Simulation summary

Ga2AuPdCa [I-4m2], at 2.5 GPa / HSE / computed energy band gap: 0.00 eV
C10H12N2O8S2 [P-1], at 0.5 GPa / PET-OMAD-S+D3(BJ) (machine-learned potential) / average volume per atom: 9.8 A^3/atom [lab value: C10H12N2O8S2 (P-1) at ambient pressure: volume = 10.53 Å³/atom (diffraction)]
PbGe4Se3Te2 [I4mm] / DFT-LDA / computed energy band gap: 0.15 eV
MgBa2S2Br2 [I4/mmm], +3.6% biaxial strain in the (001) plane / r²SCAN+D4 / average volume per atom: 30.5 A^3/atom
TiSn2S5Se [Cm] / PET-OMat-S+D3(BJ) (machine-learned potential) (remark: without LO-TO splitting) / maximum zone-center phonon frequency (no LO-TO splitting): 342 cm^-1
ZrRh6Au2 [Immm] / PET-MAD-S 1.6 (machine-learned potential) / frequency of the lowest Γ-point optical mode (negative values denote imaginary frequencies): 89.52 cm^-1
Fe2Se3O12 [P2_1/c] / r²SCAN+rVV10 (remark: not the ground state) / magnetic moment per atom: 0.59 Bohr magnetons per atom
Bi2Sc6SbS3 [C2/m] / r²SCAN / enthalpy of formation: -1.47 eV per atom
Au2Ti [P6/mmm] / r²SCAN / Debye temperature derived from elastic moduli: 217.1 K
AuNiAg2 [P4/mmm] / MVS (remark: doubtful: the average over energy may be far from the value at the Fermi level itself, and can even change the other way) / DOS within ~0.2 eV of E_F: 0.617 states/eV per atom
CaMgAg4Si2S8 [Amm2] / r²SCAN / enthalpy of formation: -0.84 eV per atom
TiCuNi3Al [Amm2] / EAM (force field) (remark: doubtful: it relaxed to a cell whose proportions differ from the given one's by over 8%; without LO-TO splitting) / maximum zone-center phonon frequency (no LO-TO splitting): 310 cm^-1
Ta2Se5 [Pmmn] / r²SCAN+D3(BJ) / average volume per atom: 31.9 A^3/atom
Pb2NiSr [Cmcm], at 3 GPa / GGA-PBEsol / DOS within ~0.2 eV of E_F: 0.569 states/eV per atom
SnPt2MoS8 [P2/m], on the lattice of SnPt2MoSe8 / vdW-DF3-opt2 / DOS within ~0.4 eV of E_F: 0.349 states/eV per atom
C8H12N4 [P-1], -1.2% uniaxial strain along [001] / rVV10 / electron band mass: 3.27 mₑ